Simulation summary

| crystal | space group | system | experimental value | functional | remark | result |
|---|---|---|---|---|---|---|
| rock salt TaC | Fm-3m, No. 225 | uniaxial [111] strain of -1.5% | unstrained TaC (Fm-3m): volume = 11.04 Å³/atom (diffraction) | PET-OMAD-S (machine-learned potential) | - | cell volume per atom 10.9 Å^3/atom |
| MoP | P6_3/mmc, No. 194 | +3% (0001) biaxial strain, out-of-plane dimension fixed | - | SevenNet-l3i5 (machine-learned potential) | - | strain-induced change in total energy 26.14 meV atom⁻¹; average in-plane stress (tensile positive) 8.979 GPa |
| zircon-type YAsO4 | I4_1/amd, No. 141 | uniaxially strained by +1.6% along [100], zero transverse strain | unstrained YAsO4 (I41/amd): highest zone-centre phonon = 888 cm⁻¹ (powder, Raman) | DFT (PBE) | without LO-TO splitting | highest optical phonon frequency at Γ 825 cm⁻¹ |
| PtMn3 | Pm-3m | - | - | SevenNet-l3i5 (machine-learned potential) | - | formation energy per atom -0.03 eV per atom |
| WMo3S8 | P-6m2 | +1.5% uniaxial strain along [11-20] | - | r2SCAN meta-GGA | - | hole effective mass (harmonic mean over directions) 0.663 m_0 |
| BaHg2As2 | I4/mmm | +1.2% uniaxial strain along [110] | - | PET-OMAD-S (machine-learned potential) | - | cell volume per atom 25.7 Å^3/atom |
| Cd2SeTe | P3m1, No. 156 | - | - | DFT (PBE) | - | formation energy per atom -0.52 eV per atom |
| CaFeO2 | P4/mmm | on the lattice of CaCuO2 | - | CHGNet 0.3.0 (machine-learned potential) | - | bulk elastic modulus 138 GPa |
| ScGaN2 | P3m1, No. 156 | +2% (11-20) biaxial strain, out-of-plane dimension fixed | - | DFT-LDA | - | calculated band-gap energy 1.85 eV |
| Pb3C2Ge | P3m1, No. 156 | - | - | WC | - | electronic DOS in a window of about ±0.2 eV centered on the Fermi energy 0.240 states/eV per atom |
| CoPt2Si6 | P-3m1 | - | - | AM05 | doubtful: it includes the strain energy of another functional's geometry | formation energy per atom -0.55 eV per atom |
| CoPdSi2 | P2_1, No. 4 | uniaxial [100] strain of +2.4% | - | DFT (PBEsol) | - | unit-cell edge length a 4.711 Å; unit-cell edge length b 4.583 Å; cell length c 4.569 Å; density ρ 7.462 g/cm^3; average nearest-neighbor distance ⟨dNN⟩ 2.378 Å; minimum distance from Co to its nearest neighbors 2.348 Å |
| SnZnS2 | P4/mmm, No. 123 | - | - | rSCAN | - | average Fermi velocity 8.425 10⁵ m/s |
| CoAg | P-6m2, No. 187 | ferromagnetic (10-10) planes stacked antiferromagnetically | - | DFT (PBEsol) | - | net spin moment 0.00 μB/atom |
| TaMnAl10 | P312, No. 149 | - | - | PET-OMat-S (machine-learned potential) | - | c44 82.45 GPa |
| TaSi2C3 | I-4m2, No. 119 | - | - | DFT (PBE) | - | electronic DOS in a window of about ±0.2 eV centered on the Fermi energy 0.360 states/eV per atom |